Experiment gives unstrained GaNbO4 (C2) a volume of 12.59 Å³/atom (diffraction). We ran GGA-PBEsol on GaNbO4 (#82) (+2% uniaxial deformation along [110]) and found that its volume is 25.0 Å³/atom.
When CSiY3 (#221) is calculated with r²SCAN, the bulk modulus is 90 GPa.
When MgSe2Sr (#166) (+1.5% biaxial strain in (0001), no Poisson relaxation) is calculated with PET-OMat-S (machine-learned potential), the energy relative to the unstrained cell is 3.996 meV/atom and the mean in-plane stress, positive in tension is 1.612 GPa.
As measured, unstrained AlP (zincblende, F-43m) has a band gap of 2.42 eV (300 K, indirect). We ran r²SCANh on zinc-blende AlP (#216) (-2.4% biaxial strain in (111), no Poisson relaxation) and found that its theoretical band gap is 2.22 eV.
In experiments on AgInTe2 (I-42d), the highest zone-centre phonon is 168 cm⁻¹ (far-infrared reflectivity). When AgInTe2 (#115) is calculated with r²SCAN (remark: without LO-TO splitting), the highest zone-center phonon is 173 cm-1.
When TaNbAsP (Pc) (+1.5% biaxial strain in the (010) plane) is calculated with SevenNet-l3i5 (machine-learned potential) (remark: without LO-TO splitting), the highest zone-center phonon is 346 cm-1.
We ran GGA-PBEsol on Rh4Ru2Sc3Zr3 (#139) and found that its density of states within about 0.4 eV of the Fermi level is 0.516 states/eV per atom, its shear modulus (Hill average) is 62.61 GPa, its Young's modulus (Hill average) is 167.5 GPa, its elastic constant C11 is 259.8 GPa, its elastic constant C12 is 132.8 GPa and its elastic constant C13 is 123.9 GPa.
When InLi2Ru (#216) is calculated with HSE12, the theoretical band gap is 0.00 eV.
When AlLaPd2 (#166) is calculated with r²SCAN, the lowest optical phonon at the zone centre (negative if imaginary) is 87.30 cm⁻¹.
When unstrained Sn (Fd-3m) is measured, the band gap is 0 eV (at an unstated temperature). When α-Sn (biaxially strained by -2.4% in the (001) plane) is calculated with r²SCAN, the theoretical band gap is 0.00 eV.
We ran optB88-vdW on Ag2InMgZr8 (#139) (lattice fixed to that of MgInZr8Cu2) and found that its density of states within about 0.4 eV of the Fermi level is 0.872 states/eV per atom.
When CdZn3SeTe3 (Pmm2) (on the lattice of MgZn3SeTe3) is calculated with B1WC, the theoretical band gap is 1.86 eV.
Experimentally, CuGaO2 (R-3m) has a density of 6.034 g/cm³ (X-ray) and a = 2.98, c = 17.1 Å (delafossite). We ran r²SCAN on 3R-CuGaO2 and found that its density is 6.302 g/cm³, its mean distance to the nearest neighbour is 1.884 Å, its lattice constant a is 2.966 Å, its lattice constant c is 17.15 Å and its shortest distance from Cu to another atom is 1.850 Å.
We ran GGA-PBEsol on chalcopyrite MgP2Sn and found that its elastic constant C33 is 80.17 GPa, its elastic constant C44 is 36.84 GPa, its Poisson's ratio (Hill average) is 0.313, its longitudinal speed of sound in a polycrystal is 5.271 km/s, its transverse speed of sound in a polycrystal is 2.748 km/s and its elastic Debye temperature is 313.9 K.
Measurements on SnO2 (P42/mnm) at ambient pressure find a thermal conductivity of 30.3 W/(m K) (ceramic, 311 K, 98% SnO2, bulk density 6.62 g/cm3) and a thermal conductivity of 98 W/(m K) (along c, 300 K). Measurements on SnO2 (rutile, P42/mnm) at ambient pressure find a thermal conductivity of 55 W/(m K) (in the basal plane). We ran GGA-PBEsol on rutile SnO2 (P42/mnm) (at 5 GPa) and found that its lowest optical phonon at the zone centre (negative if imaginary) is 78.80 cm⁻¹, its mean lattice thermal conductivity at 300 K is 38.43 W/(m K), its lattice thermal conductivity across the c axis at 300 K is 32.64 W/(m K), its lattice thermal conductivity along the c axis at 300 K is 50.01 W/(m K) and its mean lattice thermal conductivity at 300 K with a single isotope of each element is 40.40 W/(m K).
When Ga2S2Te (Cc) (-3% uniaxial strain along [100]) is calculated with PET-MAD-S 1.6 (machine-learned potential), the volume is 25.4 Å³/atom.
When Sr2AlNbO6 (Fm-3m) (+1% biaxial strain in the (001) plane) is calculated with r²SCAN, the density is 5.427 g/cm³, the mean distance to the nearest neighbour is 2.092 Å, the shortest distance from O to its first shell of neighbours is 1.892 Å, the longest distance from O to its first shell of neighbours is 1.996 Å and the strain normal to the (001) plane is -0.705 %.
We ran WC on CdS3Te2Zn4 (#160) and found that its theoretical smallest direct gap is 0.349 eV.
We ran SCAN0 on BiBr6CsLi2 (#148) and found that its theoretical band gap is 5.09 eV.
We ran PET-MAD-S 1.6 (machine-learned potential) on Ag3Tl3Te4Se2 (C2/m) and found that its volume is 26.8 Å³/atom.
When C2InSTi4 (#187) is calculated with MS0, the volume is 13.7 Å³/atom.
We ran DFT-LDA on As2Ir2Zr (#139) and found that its density of states within about 0.2 eV of the Fermi level is 0.460 states/eV per atom.
When BeCN2 (#122) is calculated with evGW0@PBEsol, the theoretical band gap is 6.97 eV.
When Fe5Nb (#216) (under 6 GPa pressure) is calculated with GGA-PBEsol, the density of states within about 0.2 eV of the Fermi level is 1.191 states/eV per atom, the spin polarisation near the Fermi level is -41.19 % and the largest spin moment on one atom is 2.641 μB.
We ran GFN1-xTB (tight binding) on Ga4N5Sc (#87) and found that its shear modulus (Hill average) is 81.06 GPa, its Young's modulus (Hill average) is 193.4 GPa, its elastic constant C11 is 221.3 GPa, its elastic constant C12 is 51.03 GPa, its elastic constant C13 is 46.89 GPa and its elastic constant C33 is 212.4 GPa.
When YMoB4 (P6/mmm) is calculated with r²SCAN, the density of states within about 0.2 eV of the Fermi level is 0.274 states/eV per atom, the Drude plasma energy (mean over directions) is 5.610 eV, the Drude plasma energy (in the basal plane) is 6.043 eV, the Drude plasma energy (along c) is 4.625 eV, the resistivity times mean free path, ρλ (mean over directions) is 10.78 10⁻¹⁶ Ω m² and the resistivity times mean free path, ρλ (in the basal plane) is 9.495 10⁻¹⁶ Ω m².
When CuHfNi2 (#139) is calculated with GGA-PBEsol, the elastic constant C13 is 145.3 GPa, the elastic constant C33 is 267.5 GPa, the elastic constant C44 is 94.65 GPa, the Drude plasma energy (mean over directions) is 4.547 eV, the Drude plasma energy (in the basal plane) is 4.489 eV and the Drude plasma energy (along c) is 4.661 eV.
When Ir4NiSi2 (#166) (biaxially strained by +4.5% in the (0001) plane) is calculated with PET-OMAD-S (machine-learned potential), the lowest optical phonon at the zone centre (negative if imaginary) is 77.47 cm⁻¹.
When LaAgSb2 (P4/nmm) is calculated with r²SCAN, the volume is 26.9 Å³/atom.
We ran r²SCAN on O4Sr3V (#13) and found that its formation energy is -2.67 eV/atom.
We ran GGA-PBEsol on Mo4Ru3W (#123) and found that its volume is 14.8 Å³/atom.
Experimentally, Mo0.5Ru0.5 (alloy) has a band gap of 0 eV (a metal, no gap). When MoRu (Pmma) is calculated with HSE12s, the theoretical band gap is 0.00 eV.